hybrid DFT (HSE06) run on TiGe3O6 (R3) finished: calculated bandgap energy = 2.46 eV
hybrid DFT (HSE06) run on Pr₃SbSe₃ (C2, no. 5) (remark: 4f levels left out) finished: calculated bandgap energy = 0.76 eV
HSEsol run on Na₃Ca₁₂Bi₄Se₃Br₉ (Pm3̄n, no. 223) finished: calculated bandgap energy = 2.23 eV
hybrid DFT (HSE06) run on TlY₂BiO₇ (C222₁, no. 20) finished: calculated bandgap energy = 1.82 eV
hybrid DFT (HSE06) run on alpha-P₄S₄ finished: calculated bandgap energy = 2.89 eV
HSE06+D3 run on Li₄SrSb₂ (R3̄m, no. 166) finished: calculated bandgap energy = 1.06 eV
hybrid DFT (HSE06) run on Mg3AsN (Pnma) finished: calculated bandgap energy = 2.28 eV
hybrid DFT (HSE06) run on Zn₃Al₂Ge₃As₈ (I4̄3m, no. 217) finished: calculated bandgap energy = 0.92 eV
r2SCAN+rVV10 run on CaY₁₄HfON₁₅ (Imm2, no. 44) finished: calculated bandgap energy = 0.00 eV
hybrid DFT (HSE06) run on Bi₂O₃ (Pa3̄, no. 205) finished: calculated bandgap energy = 3.64 eV [experiment: Bi2O3 (P21/c): band gap 2.9 eV]
hybrid DFT (HSE06) run on LuCuO₂ (R3̄m, no. 166) finished: calculated bandgap energy = 3.91 eV
DFT (r2SCAN) run on Zr₃₆Au₁₆C₁₈PS (Pm, no. 6) finished: calculated bandgap energy = 0.00 eV
G0W0 with spin-orbit coupling run on langasite-type Ca₃Ga₂Ge₄O₁₄ finished: calculated bandgap energy = 5.52 eV
hybrid DFT (HSE06) run on Si₃₉C₄₁ (P1, no. 1) finished: calculated bandgap energy = 3.14 eV
DFT (r2SCAN) run on CsVO3 (Pbcm) finished: calculated bandgap energy = 3.49 eV [experiment: optical gap 3.37 eV (powder, indirect transition, Tauc plot)]
rev-vdW-DF2 run on Ga₆SbBr₆Cl₅ (C2, no. 5) finished: calculated bandgap energy = 0.65 eV
vdW-DF3-opt2 run on GeSi (Pnma, no. 62) finished: calculated bandgap energy = 0.26 eV [experiment: Si0.5Ge0.5 (alloy, amorphous): optical gap 1.45 eV (film, hydrogenated a-Si,Ge:H, about 50 at.% Ge, glow discharge, Tauc plot)]
hybrid DFT (HSE06) run on PtMo₂O₈ (P2₁3, no. 198) finished: calculated bandgap energy = 3.26 eV
hybrid DFT (HSE06) run on Cd₃₀SnSe₂₁S₁₁ (Cm, no. 8) finished: calculated bandgap energy = 1.39 eV
hybrid DFT (HSE06) run on β-NbO(PO₄) (P2₁/c, no. 14) finished: calculated bandgap energy = 3.88 eV
DFT (r2SCAN) run on MgMoO₄ (P1̄, no. 2) finished: calculated bandgap energy = 2.98 eV [experiment: MgMoO4 (C2/m): band gap 4.97 eV (single crystal, optical absorption edge)]
hybrid DFT (HSE06) run on InGaTe₂ (Pnnm, no. 58) finished: calculated bandgap energy = 1.41 eV
DFT (r2SCAN) run on Ni₁₆Ge₁₅Te (Pm, no. 6) finished: calculated bandgap energy = 0.00 eV
hybrid DFT (HSE06) run on GaCrO₃ (C2/m, no. 12) finished: calculated bandgap energy = 4.54 eV